Calculated properties

At the r2SCAN level, PbSnSr$_{8}$O$_{12}$ (R$\bar{3}$) (uniaxially strained by -2% along [11$\bar{2}$0]) shows a cell volume per atom of 15.7 Å3/atom.

According to PET-MAD-S 1.6+D3(BJ) (machine-learned potential), C$_{6}$H$_{5}$N$_{3}$OS (P2$_{1}$) (at 4 GPa) has a cell volume per atom of 8.6 Å3/atom. As measured, C6H5N3OS (P21) at ambient pressure has a volume of 10.86 Å³/atom (diffraction).

According to HSE06, Cd$_{2}$SrCl$_{6}$ (C2/m) has a calculated bandgap of 4.67 eV.

At the PET-MAD-S 1.6+D3(BJ) (machine-learned potential) level, Sb4SSeTe4 (Cm) shows an isotropic shear modulus μ (Hill approximation) of 18.79 GPa, an isotropic Young's modulus in the Voigt–Reuss–Hill (VRH) scheme of 47.42 GPa and a Hill-averaged Poisson ratio of 0.262.

At the r2SCAN level, VMnCoPt (Pmmm) (remark: doubtful) shows a mean density of states in a window of roughly ±0.2 eV centred on E$_{F}$ of 0.552 states/eV per atom, a Fermi velocity averaged over the Fermi surface of 3.568 10⁵ m/s, a spin polarization P close to the Fermi level of -79.69 %, a maximum atom-resolved spin moment of 3.511 μ_B and an orbital contribution to the magnetic moment of the most magnetic element of 0.019 μ_B.

At the MACE-MPA-0 (machine-learned potential) level, GaCrMgO$_{4}$ (Imma) (remark: not the ground state) shows a cell volume per atom of 10.5 Å3/atom.

According to HSEsol, Pt$_{2}$V$_{2}$S$_{6}$TeSe (Cm) (with the lattice vectors of Nb$_{2}$Pt$_{2}$S$_{6}$TeSe) has a magnetic moment of 0.22 μB/atom.

According to r2SCAN, MoSi2-type Pd$_{2}$Hf has a cell volume per atom of 16.8 Å3/atom.

At the r2SCAN level, CdAg$_{4}$La$_{5}$ (P4/mmm) shows a cell volume per atom of 28.3 Å3/atom.

According to PET-MAD-S 1.6 (machine-learned potential), Mg$_{5}$CaAs$_{4}$ (P$\bar{3}$m1) has a cell volume per atom of 22.2 Å3/atom.

At the PBEsol+DMFT level, CuAu-type IrNb (ε$_{biax}$ = -2.4% in the (100) plane) shows a highest long-lived on-site d-electron moment in the paramagnetic (PM) phase of 0.073 μ_B, a maximum short-time (τ = 0) d-shell moment of 1.711 μ_B and a mass enhancement m*/m of 1.073.

According to r2SCAN, Pt4NiAg (P4/mmm) (spins alternating (001) planes) has a mean density of states in a window of roughly ±0.4 eV centred on E$_{F}$ of 0.891 states/eV per atom, a maximum atom-resolved spin moment of 1.040 μ_B and an E − E(FM start) of -4.95 meV per Ni atom.